First-principles data

Task: estimate the HSE06 result for germanium disulphide (GeS₂) in #122 (-2.4% uniaxial strain along [110]).
Answer: volume 24 Å³/atom
As measured, unstrained GeS2 (I-42d) has a volume of 22.88 Å³/atom (diffraction).

Q: What does PBEsol+SOC give for Pt₄GeSi in #123?
A: The density of states within about 0.2 eV of the Fermi level is 0.283 states/eV per atom.

Task: estimate the DD-r²SCANH result for GaAl₂N₃ in #156 (+1% biaxial strain in the (0001) plane).
Answer: calculated band gap 4.9 eV
Experimentally, GaAl2N3 (alloy, P63mc) has a band gap of 4.87 eV (film, optical transmittance and reflectance).

Q: What does GFN1-xTB (tight binding) give for 3R-tungsten(IV) sulfide (+6.75% shear strain between [11-20] and [0001]) (remark: doubtful: it relaxed to a cell whose proportions differ from the given one's by over 8%)?
A: The energy relative to the unstrained cell is 3.490 meV/atom and the shear stress is 0.980 GPa.